First-principles data

formula; space group; system; method; remark; result; experiment
orthorhombic ordered AlP0.75As0.25; Amm2, no. 38; -; PET-OMAD-S (machine-learned potential); -; "isotropic shear modulus μ (Hill approximation) 40.36 GPa; Hill Young's modulus EH 103.4 GPa; Poisson's ratio νH in the Hill approximation 0.281; theoretical Vickers hardness (Hv, empirical model) 6.094 GPa; aggregate compressional wave velocity VP 6.976 km/s; polycrystalline shear wave velocity 3.851 km/s"; -
tetragonal Ba2TiZrO6; P4/mmm, no. 123; at the lattice parameters of Ba2HfZrO6; r2SCAN; -; "isotropic shear modulus μ (Hill approximation) 90.79 GPa; Hill Young's modulus EH 220.0 GPa; C11 243.0 GPa; C12 73.27 GPa; C13 71.24 GPa"; -
cubic AlN; F-43m, no. 216; -; rev-vdW-DF2; -; "isotropic shear modulus μ (Hill approximation) 120.7 GPa; Hill Young's modulus EH 300.8 GPa; C11 286.1 GPa; C12 153.3 GPa; C44 179.9 GPa"; AlN (P63mc): shear modulus = 127 GPa (ceramic), Young's modulus = 330 GPa (commercial ceramic)
cubic NbN; -; -; MACE-MPA-0 (machine-learned potential); -; "isotropic shear modulus μ (Hill approximation) 63.72 GPa; Hill Young's modulus EH 179.8 GPa; C11 635.3 GPa; C12 184.8 GPa; C44 17.08 GPa; Poisson's ratio νH in the Hill approximation 0.410"; shear modulus = 165 GPa (Voigt average of elastic constants measured by neutron scattering), Young's modulus = 400 GPa (sound velocity), C11 = 608 GPa (295 K, neutron scattering), C12 = 134 GPa (295 K, neutron scattering), C44 = 117 GPa (295 K, neutron scattering), Poisson's ratio = 0.26 (sound velocity)
ScTaCl8; P2; -; SevenNet-l3i5+D3(BJ) (machine-learned potential); -; "isotropic shear modulus μ (Hill approximation) 6.98 GPa; Hill Young's modulus EH 17.53 GPa"; -
hexagonal Hf3Sn3N8; P-6, no. 174; -; PBE; -; "isotropic shear modulus μ (Hill approximation) 24.91 GPa; Hill Young's modulus EH 69.77 GPa; C11 133.5 GPa; C12 110.4 GPa; C13 84.63 GPa"; -
rock-salt TlBr; -; -; PBE+SOC; -; "isotropic shear modulus μ (Hill approximation) 6.42 GPa; Hill Young's modulus EH 17.03 GPa; C11 34.54 GPa; C12 7.35 GPa; C44 3.67 GPa"; "TlBr (CsCl type, Pm-3m): shear modulus = 8.96 GPa (single crystal, 298 K, Hill average of single-crystal constants, ultrasonic pulse); TlBr (Pm-3m): Young's modulus = 24 GPa"
rhombohedral LaY2ScO6; R3, no. 146; -; MACE-MPA-0 (machine-learned potential); -; "isotropic shear modulus μ (Hill approximation) 60.12 GPa; Hill Young's modulus EH 156.1 GPa; C11 242.6 GPa; C12 120.7 GPa; C13 76.47 GPa; C33 164.2 GPa"; -
tetragonal Fe8Co7Pd; P4/mmm, no. 123; -; EAM (force field); -; "isotropic shear modulus μ (Hill approximation) 63.74 GPa; Hill Young's modulus EH 171.4 GPa; C11 223.2 GPa; C12 168.9 GPa; C13 168.7 GPa; C33 200.5 GPa"; -
AuAlO2; R-3m; -; SevenNet-0 (machine-learned potential); -; "isotropic shear modulus μ (Hill approximation) 57.28 GPa; Hill Young's modulus EH 155.2 GPa; C11 255.3 GPa; C12 93.43 GPa; C13 126.7 GPa; C33 475.2 GPa"; -
rhombohedral InGaAl2Se6; R3, no. 146; -; MACE-MPA-0+D3(BJ) (machine-learned potential); -; "isotropic shear modulus μ (Hill approximation) 24.88 GPa; Hill Young's modulus EH 67.05 GPa; C11 116.3 GPa; C12 63.91 GPa; C13 47.04 GPa; C33 112.5 GPa"; -
monoclinic Fe5Pt2Ni3; P2/m, no. 10; -; PET-OMat-S (machine-learned potential); -; "isotropic shear modulus μ (Hill approximation) 84.42 GPa; Hill Young's modulus EH 217.8 GPa; Poisson's ratio νH in the Hill approximation 0.290; aggregate compressional wave velocity VP 5.022 km/s; polycrystalline shear wave velocity 2.733 km/s; elastic Debye temperature θD 391.9 K"; -
ScN; P63/mmc; -; r2SCAN+rVV10; -; "isotropic shear modulus μ (Hill approximation) 135.5 GPa; Hill Young's modulus EH 332.3 GPa; energy difference ΔE vs. the rock salt (B1) structure 347.4 meV per atom; Poisson's ratio νH in the Hill approximation 0.226; aggregate compressional wave velocity VP 9.582 km/s"; -
rhombohedral ordered Ga0.8Al0.2N; R-3m, no. 166; -; SevenNet-l3i5 (machine-learned potential); -; "isotropic shear modulus μ (Hill approximation) 102.1 GPa; Hill Young's modulus EH 265.3 GPa; C11 418.4 GPa; C12 143.1 GPa; C13 97.91 GPa; C33 465.7 GPa"; -
trigonal Ta3Mo3C2N; P3, no. 143; -; SevenNet-l3i5 (machine-learned potential); -; "isotropic shear modulus μ (Hill approximation) 82.20 GPa; Hill Young's modulus EH 222.1 GPa; C11 346.1 GPa; C12 194.1 GPa; C13 203.1 GPa; C33 343.6 GPa"; -
monoclinic Sc5InN6; C2/m, no. 12; -; PET-MAD-S 1.6+D3(BJ) (machine-learned potential); -; "isotropic shear modulus μ (Hill approximation) 151.4 GPa; Hill Young's modulus EH 362.4 GPa; Poisson's ratio νH in the Hill approximation 0.196; aggregate compressional wave velocity VP 8.813 km/s; polycrystalline shear wave velocity 5.418 km/s; elastic Debye temperature θD 791.8 K"; -
hexagonal BiSb; P63/mmc, no. 194; -; PBE; -; "isotropic shear modulus μ (Hill approximation) 16.46 GPa; Hill Young's modulus EH 44.33 GPa; energy difference ΔE with respect to the R3m phase 96.48 meV per atom"; -
cubic CaLaNi2O6; Fm-3m, no. 225; -; MACE-MPA-0 (machine-learned potential); -; "isotropic shear modulus μ (Hill approximation) 69.94 GPa; Hill Young's modulus EH 178.5 GPa; C11 221.2 GPa; C12 88.75 GPa; C44 72.54 GPa; Poisson's ratio νH in the Hill approximation 0.276"; -
cubic SrSnO3; Pm-3m, no. 221; -; PBEsol; -; "isotropic shear modulus μ (Hill approximation) 102.4 GPa; Hill Young's modulus EH 253.1 GPa; C11 323.2 GPa; C12 77.72 GPa; C44 90.73 GPa"; -
monoclinic PbSi5N8; Pm, no. 6; -; PET-MAD-S 1.6 (machine-learned potential); -; "isotropic shear modulus μ (Hill approximation) 88.07 GPa; Hill Young's modulus EH 225.1 GPa; Poisson's ratio νH in the Hill approximation 0.278; aggregate compressional wave velocity VP 7.743 km/s; polycrystalline shear wave velocity 4.293 km/s; elastic Debye temperature θD 632.4 K"; -
monoclinic ordered In0.75Ga0.25Sb; Pm, no. 6; -; MACE-MPA-0+D3(BJ) (machine-learned potential); -; "isotropic shear modulus μ (Hill approximation) 19.83 GPa; Hill Young's modulus EH 52.12 GPa"; -
rhombohedral MgMnTe2; R3m, no. 160; -; PET-OMat-S (machine-learned potential); not the ground state; "isotropic shear modulus μ (Hill approximation) 11.63 GPa; Hill Young's modulus EH 31.59 GPa; C11 57.23 GPa; C12 30.43 GPa; C13 25.36 GPa; C33 56.83 GPa"; -
tetragonal TlGaSb2; P-4m2, no. 115; -; r2SCAN; -; "isotropic shear modulus μ (Hill approximation) 21.95 GPa; Hill Young's modulus EH 56.29 GPa; C11 75.55 GPa; C12 20.41 GPa; C13 32.27 GPa; C33 66.83 GPa"; -
wurtzite InP; P63mc, no. 186; -; LDA; -; "isotropic shear modulus μ (Hill approximation) 33.42 GPa; Hill Young's modulus EH 86.62 GPa; C11 118.9 GPa; C12 51.88 GPa; C13 39.19 GPa"; InP (F-43m): shear modulus = 34 GPa, Young's modulus = 95 GPa (polycrystal)
monoclinic Hg4SSeTe2; Pm, no. 6; -; Stillinger-Weber (force field); -; "isotropic shear modulus μ (Hill approximation) 16.30 GPa; Hill Young's modulus EH 43.99 GPa; Poisson's ratio νH in the Hill approximation 0.349; aggregate compressional wave velocity VP 2.948 km/s; polycrystalline shear wave velocity 1.418 km/s; elastic Debye temperature θD 152.9 K"; -
2H-MoTe2; P63/mmc; at 1 GPa; LDA; -; "isotropic shear modulus μ (Hill approximation) 37.89 GPa; Hill Young's modulus EH 91.94 GPa; C11 145.0 GPa; C12 39.96 GPa; C13 20.13 GPa"; -
tetragonal RbCu4Te3; P4/mmm, no. 123; -; PET-MAD-S 1.6 (machine-learned potential); -; "isotropic shear modulus μ (Hill approximation) 9.08 GPa; Hill Young's modulus EH 25.26 GPa; C11 57.87 GPa; C12 24.96 GPa; C13 32.35 GPa; C33 49.53 GPa"; -
tetragonal Fe3CoMnNi; P4mm, no. 99; -; MACE-MPA-0 (machine-learned potential); -; "isotropic shear modulus μ (Hill approximation) 70.85 GPa; Hill Young's modulus EH 182.5 GPa; C11 276.3 GPa; C12 34.53 GPa; C13 115.5 GPa; C33 210.0 GPa"; -
zinc-blende Si0.5Ge0.5; -; -; GFN1-xTB (tight binding); -; "isotropic shear modulus μ (Hill approximation) 39.08 GPa; Hill Young's modulus EH 100.1 GPa; energy difference ΔE with respect to the Imm2 phase 12.37 meV per atom; Poisson's ratio νH in the Hill approximation 0.281; theoretical Vickers hardness (Hv, empirical model) 5.900 GPa"; -
CuNi3Sn2Bi; Cm; -; PET-OMat-S (machine-learned potential); -; "isotropic shear modulus μ (Hill approximation) 30.35 GPa; Hill Young's modulus EH 82.36 GPa; Poisson's ratio νH in the Hill approximation 0.357; aggregate compressional wave velocity VP 3.830 km/s; polycrystalline shear wave velocity 1.808 km/s; elastic Debye temperature θD 233.2 K"; -
Cd2SSe; R3m; -; PBEsol; -; "isotropic shear modulus μ (Hill approximation) 16.41 GPa; Hill Young's modulus EH 44.91 GPa; C11 84.02 GPa; C12 45.41 GPa; C13 40.67 GPa"; -
orthorhombic W2NiPt; Pmm2, no. 25; -; PET-OMat-S (machine-learned potential); -; "isotropic shear modulus μ (Hill approximation) 98.21 GPa; Hill Young's modulus EH 262.3 GPa; Poisson's ratio νH in the Hill approximation 0.335; aggregate compressional wave velocity VP 4.737 km/s; polycrystalline shear wave velocity 2.358 km/s; elastic Debye temperature θD 322.2 K"; -